First-principles data

## SrN in C2/m, monoclinic
r²SCAN+rVV10 results
formation energy: -0.7 eV/atom

## HfTi5N4O6 in Cm, P substituting for N (site 1 of 4), 1 in 12
SevenNet-0 (machine-learned potential) results
substitution energy: 3.1 eV

## Nb<sub>3</sub>Mo<sub>3</sub>CoAl in R3, rhombohedral, substitutional gold impurity at the cobalt site, on 1 of 4 sublattice sites
hybrid DFT (HSE06) results
remark: doubtful: it includes the strain energy of another functional's geometry
substitution energy: -0.1 eV

## IrRh<sub>2</sub>In<sub>3</sub>, thin film exposing the (010) face, ~13 Å thick ({110} of the parent cubic lattice)
SG4 results
work function: 4.6 eV

## Sr2Rh4BiSb3 in C222, neutral Rh vacancy (site 2 of 3), 30-atom cell, from the pure elements
r²SCAN+SOC results
remark: doubtful: it includes the strain energy of another functional's geometry
formation energy: 0.7 eV

## HfTi<sub>2</sub>VSe<sub>8</sub> in P2/m, monoclinic, freestanding sheet, thickness of 2 layers
r²SCAN+D3(BJ) results
net magnetic moment: 0.1 μB/atom

## CoSn2 in I4/mcm, Mn substituting for Co, 1 in 8
DFT (r2SCAN) results
remark: doubtful
lattice constant a: 6.381 Å
lattice constant c: 5.452 Å
mean distance from the doped site to its 10 nearest neighbours: 2.775 Å
change in volume per atom: 2.696 %

## CaPd<sub>2</sub>Sn in P6<sub>3</sub>/mmc, hexagonal
DFT (r2SCAN) results
density of states within about 0.2 eV of the Fermi level: 0.536 states/eV per atom

## CuP<sub>4</sub> in P2<sub>1</sub>/c, monoclinic, (010) face, 9.7 Å thick
DFT (r2SCAN) results
surface energy: 0.6 J/m2

## WMoO<sub>6</sub> in Pm, monoclinic, substitutional nitrogen impurity at the oxygen site (site 1 of 6), on 1 of 24 sublattice sites
r²SCAN+rVV10 results
remark: doubtful
theoretical widest gap near the Fermi level: 1.269 eV

## wurtzite CdSe, substitutional carbon impurity at the selenium site, on 1 of 18 sublattice sites
r²SCANh results
theoretical gap between filled and empty levels: 0.816 eV
net spin moment of the cell: 2 μB
largest spin moment on one atom: 1.008 μB

## Y<sub>2</sub>ScN<sub>3</sub> in P-3m1, trigonal, (11-20) face, 5.0 Å thick
HSEsol results
ionization energy: 3.2 eV

## Hf<sub>2</sub>FeIn in P4/mmm, tetragonal, (110) face, 6.4 Å thick
WC results
theoretical band gap: 0.0 eV

## K<sub>3</sub>TeH in Pm-3m, cubic, substitutional sulfur impurity at the tellurium site, on 1 of 8 sublattice sites
PET-OMat-S (machine-learned potential) results
substitution energy: 0.4 eV

## KAsSeO<sub>6</sub> in P312, trigonal, (11-20) face, 9.7 Å thick
DFT (PBEsol) results
surface energy: 0.5 J/m2

## Ti2Mo3 in C2/m, (100) surface, 12.7 Å film
r²SCAN+rVV10 results
remark: doubtful: it includes the strain energy of another functional's geometry
surface energy: 2.7 J/m2

## Mg3WO6 in R-3, Ta substituting for W (site 1 of 2), 1 in 4
DFT (PBEsol) results
theoretical widest gap near the Fermi level: 3.418 eV
theoretical gap between filled and empty levels: 0.000 eV

## cubic MgO<sub>2</sub>, substitutional molybdenum impurity at the magnesium site, on 1 of 16 sublattice sites
hybrid DFT (HSE06) results
lattice constant a: 4.849 Å
mean distance from the doped site to its 6 nearest neighbours: 2.033 Å
change in volume per atom: 0.946 %

## VSe<sub>2</sub>, substitutional iodine impurity at the selenium site in a sheet, on 1 of 24 sublattice sites
EV93 results
net spin moment of the cell: 11 μB
largest spin moment on one atom: 0.936 μB

## In<sub>3</sub>GaSeS<sub>3</sub> in Pm, monoclinic, substitutional lead impurity at the indium site (next to 1 In and 3 S), on 1 of 12 sublattice sites
r²SCAN0 results
theoretical gap between filled and empty levels: 1.343 eV
net spin moment of the cell: 1 μB
largest spin moment on one atom: 0.198 μB

## Sr2In2Bi2As in C2/m, neutral In vacancy, 28-atom cell, from the pure elements
hybrid DFT (HSE06) results
remark: doubtful: it includes the strain energy of another functional's geometry
formation energy: 0.8 eV

## RaNaAgSiS4 in C2
DFT (PBEsol) results
volume: 24 Å³/atom

## MgVO3 in Cmcm
hybrid DFT (HSE06) results
formation energy: -2.8 eV/atom

## NiSn, (11-20) film, about 14 Å thick, with Sb for the outermost Sn
hybrid DFT (HSE06) results
remark: doubtful
density of states within about 0.2 eV of the Fermi level: 0.467 states/eV per atom

## Pd in Fm-3m, Ge substituting for Pd, 1 in 27
PET-OMat-S (machine-learned potential) results
substitution energy: -1.7 eV

## Sr<sub>4</sub>MgZnSb<sub>3</sub>As in Cm, monoclinic
M06-SX results
remark: doubtful: it includes the strain energy of another functional's geometry
energy of mixing from Sr4MgZnSb4 and Sr4MgZnAs4 in the Cm structure: 2.168 meV/atom

## V<sub>8</sub>Ni<sub>7</sub>Rh in Imm2, orthorhombic
PET-OMat-S (machine-learned potential) results
remark: doubtful: the cell and its end members may not have kept one structure
energy of mixing from VRh and VNi in the Cmmm structure: 4.466 meV/atom

## Pb4SnS5 in I4/m, (100) surface, 13.9 Å film
hybrid DFT (HSE06) results
theoretical band gap: 0.7 eV
measured: bulk Pb0.8Sn0.2S (alloy, Pnma): band gap 1.22 eV (295 K, diffuse reflectance)

## V<sub>2</sub>Pt<sub>9</sub>Au in P4/mmm, tetragonal, substitutional cobalt impurity at the platinum site (site 4 of 4), on 1 of 18 sublattice sites
PET-OMat-S (machine-learned potential) results
substitution energy: 0.3 eV

## La<sub>9</sub>InAl<sub>2</sub> in P4/mmm, tetragonal, substitutional yttrium impurity at the lanthanum site (site 3 of 4), on 1 of 18 sublattice sites
AM05 results
substitution energy: 0.1 eV

## Ba<sub>3</sub>MnN<sub>3</sub> in P6<sub>3</sub>/m, hexagonal
r²SCAN+rVV10 results
density of states within about 0.4 eV of the Fermi level: 0.394 states/eV per atom
spin polarisation near the Fermi level: 56.19 %
largest spin moment on one atom: 1.213 μB

## CaRhP in P2<sub>1</sub>3, cubic
hybrid DFT (HSE06) results
density of states within about 0.4 eV of the Fermi level: 0.213 states/eV per atom